Computed values

r2SCAN + spin-orbit coupling predicts that holes in ZnIn4P4S in R3m (remark: The undoped crystal's own electrons and holes change the coefficient by 10 μV/K or more up to 10¹⁸ per cm³ at 900 K, and the second set's often at heavier doping and lower temperature too. Those values hang on the gap, and on giving electrons and holes the same relaxation time. r2SCAN usually makes a gap too narrow. HSE06 gives these bands a gap of 1.36 eV) has a Seebeck coefficient at 300 K and a carrier concentration of 1e+21 cm⁻³ of 25 μV/K.
r2SCAN+rVV10 gives TiAl(101)/HfC(110) an interfacial work of separation of 4.85 J/m^2.
r2SCAN gives Ge(111) with a Cu3Se2 overlayer a γ_int of 0.00 J/m^2.
r2SCAN+D3 predicts that rock salt lithium iodide (remark: without LO-TO splitting) has a highest phonon wavenumber at q = 0 (without LO–TO splitting) of 146 cm^-1. Experimentally, LiI (Fm-3m) has a highest zone-centre phonon of 144 cm⁻¹ (film, far-infrared transmission).
r2SCAN+rVV10 predicts that Rb8I4Br3 in C2/m has a NN Rb–Br separation of 3.47 Å and a NN Rb–I separation of 3.56 Å.
r2SCAN+rVV10 with HSE06 band edges gives Va_Te in Cu6NbVTe8 in #111 (Wyckoff position 4n (0.25, 0.25, 0.37)) (remark: further charges may be stable) a charge-state transition level (+/0) referenced to the VBM of 0.45 eV and a charge-state transition level (+/0) under the CBM of 0.90 eV.
r2SCAN predicts that PtAuSbO6 in #15 has a C44 of 83.6 GPa, a C55 of 50.4 GPa, a C66 of 56.1 GPa, a C15 of 43.4 GPa, a C25 of 15.1 GPa and a C35 of 58.6 GPa.
r2SCAN predicts that Sr2MgPt2Al in #72 has a principal EFG component V_zz at the Pt site of 5.89 ×10²¹ V/m², an EFG asymmetry (Pt) of 0.76 and an EFG asymmetry (Al) of 0.49.
r2SCAN predicts that Ca2LaNi8Pt in R-3m has a principal EFG component V_zz at the Pt site of -31.0 ×10²¹ V/m² and an EFG asymmetry (Pt) of 0.00.
r2SCAN+U gives CsEuI3 in #127 a Weiss temperature of -11 K.
r2SCAN + spin-orbit coupling gives Y2HfCo2 in Immm a m_orb(Y) for M ∥ [1 0 0.01] of -0.007 μ_B and a m_orb(Co) for M ∥ [1 0 0.01] of 0.045 μ_B.
r2SCAN + spin-orbit coupling gives hole-type charge carriers in Bi2Ge3Se6 in #160 (remark: The undoped crystal's own electrons and holes change the coefficient by 10 μV/K or more up to 10²⁰ per cm³ at 300 K, up to 10²¹ at 600 K and up to 10²¹ at 900 K, and the second set's often at heavier doping and lower temperature too. Those values, of which some even have their sign reversed, hang on the overlap, and on giving electrons and holes the same relaxation time. r2SCAN can close a real gap. HSE06 gives these bands no gap) a max. power factor/τ (T = 300 K) of 0.013 ×10¹⁰ W/(m K² s), a max. power factor/τ (T = 600 K) of 0.0047 ×10¹⁰ W/(m K² s) and a max. power factor/τ (T = 900 K) of 0.17 ×10¹⁰ W/(m K² s).